Calculated properties

formula; space group; case; experiment; functional; remark; result
hexagonal NiSe; P63/mmc; (10-10) surface, 6.3 Å film; -; DFT-r2SCAN; -; E_vac − EF 5.14 eV
Hf₃TiC₄; R3̄m, #166; -; -; SevenNet-l3i5 (machine-learned potential); -; V/N 12.0 Å^3/atom
VFeBr₆; R3, #146; two-dimensional crystal, number of layers: 1; -; rev-vdW-DF2; not the ground state; net magnetization 0.77 μB/atom
CsI; Fm-3m; (110) surface, 8.3 Å film; -; DFT-PBEsol; -; surface energy 0.16 J/m²
Li₂SnN₂; P3̄m1, #164; neutral v(Sn), 45-atom supercell; -; DFT-PBE; -; "total magnetization of the cell 4 μ_B; largest single-site spin moment (m_max) 0.566 μ_B"
Sr₂MgB₂O₆(100) surface; C2/m, #12; 3.9 Å thick; -; PBE0@PBE; -; ionization potential 5.82 eV
ZrGeTe; P4/nmm, #129; -; volume 21.42 Å³/atom (diffraction); DFT-PBE; -; V/N 22.0 Å^3/atom
MgAl₇; R3̄m, #166; -; -; DFT-PBE; -; DOS within ~0.2 eV of EF 0.372 states/eV per atom
corundum-type In2O3; R-3c; (0001) surface, 9.8 Å film; -; DFT-r2SCAN; -; surface energy 1.36 J/m²
alpha-quartz SiO2; P3221; (0001) surface, 9.1 Å film; SiO2 (amorphous): electron affinity 0.9 eV (300 K, approximate); PBE+D3; -; CBM depth below vacuum 4.55 eV
HfZrN₂Cl₂; R3m, #160; two-dimensional crystal, layer count 3; -; r²SCAN+rVV10; doubtful; CBM depth below vacuum 4.61 eV
KZnBi; P4/nmm; (100) surface, 11.8 Å film; -; DFT-PBEsol; -; surface energy 0.30 J/m²
Bi₄InSbTe₉; Cm, #8; -; -; MACE-MPA-0+D3(BJ) (machine-learned potential); -; lowest optical-branch frequency at the BZ center (negative for an imaginary mode) 37.11 1/cm
ScSbSeTe₂; R3m, #160; two-dimensional crystal, number of layers: 1; -; HSE03; -; calculated minimum direct band gap 1.493 eV
Ru2NbVO8; Immm; -; -; HSE03; -; net magnetization 0.33 μB/atom
MnP-type tungsten phosphide(100) surface; Pnma, #62; 8.6 Å thick; -; DFT-PBE; -; surface energy 2.22 J/m²
Li₂Zn₂AsP; P4̄m2, #115; -; -; DFT-PBEsol; -; mixing energy relative to LiZnP and LiZnAs in the F4̄3m structure 4.717 meV atom⁻¹
diamond-cubic germanium(001) surface; -; 8.5 Å thick hydrogen-passivated film; -; DFT (LDA); -; ionization potential 4.57 eV
hexagonal close-packed nickel(0001) surface; -; 18.1 Å thick; -; DFT (LDA); -; "DOS within ~0.2 eV of EF 1.982 states/eV per atom; spin polarization near EF -82.35 %; largest single-site spin moment (m_max) 0.692 μ_B"
BaSrH₃NO₆; P6̄, #174; -; -; PW91; -; maximum zone-centre vibrational frequency of the computational cell 3565 1/cm
ferroelectric LN(112̄0) surface; R3c, #161; 7.6 Å thick; LiNbO3 (R3c): electron affinity 1.5 eV; DFT (LDA); -; CBM depth below vacuum 4.74 eV
Ti2NbN3; I4/mmm; (001) surface, 6.4 Å film; -; DFT-PBE; -; E_vac − EF 3.16 eV
half-Heusler TiPtGe(110) surface; -; 8.4 Å thick; -; DFT-PBEsol; -; CBM depth below vacuum 4.26 eV
BiPd(112̄0) surface; P6₃/mmc, #194; 8.5 Å thick; -; DFT-PBEsol; -; surface energy 0.83 J/m²
Mg3Zn2O5; C2/m; (100) surface, 8.7 Å film; -; SevenNet-l3i5 (machine-learned potential); -; surface energy 2.26 J/m²
YScInN₃; P3m1, #156; neutral Hᵢ, 24-atom cell, chemical potentials of the pure elements; -; SevenNet-0 (machine-learned potential); -; defect formation enthalpy ΔHf 0.97 eV
Ge4H; -; sheet, with Br for the outermost H; -; DFT-PBE; -; "average nearest-neighbor distance 2.428 Å; thickness t measured between outermost atomic centres 15.51 Å; nearest-neighbour distance from a substitution site to the rest of the slab 2.339 Å"
InGaN₂(110) surface; I4̄2d, #122; 3.4 Å thick; In0.5Ga0.5N (alloy, wurtzite, P63mc): band gap 1.75 eV (film, 295 K, optical absorption); RPBE; -; calculated band gap Eg 1.61 eV
Hf₂SnGeO₈; Immm, #71; -; -; MACE-MPA-0 (machine-learned potential); -; bulk modulus B 185 GPa
MgPb₄SnSe₂S₄; Pm, #6; -; -; GLLB-SC; -; reciprocal of the direction-averaged inverse hole effective mass 0.155 m₀
cubic RbCdF3; Pm-3m; Sr substituting for Rb, 1 in 8; -; BLYP+D3; doubtful; substitutional energy -0.66 eV
PdNi(001) surface; C2/m, #12; 17.3 Å thick; -; MACE-MPA-0 (machine-learned potential); -; surface energy 1.73 J/m²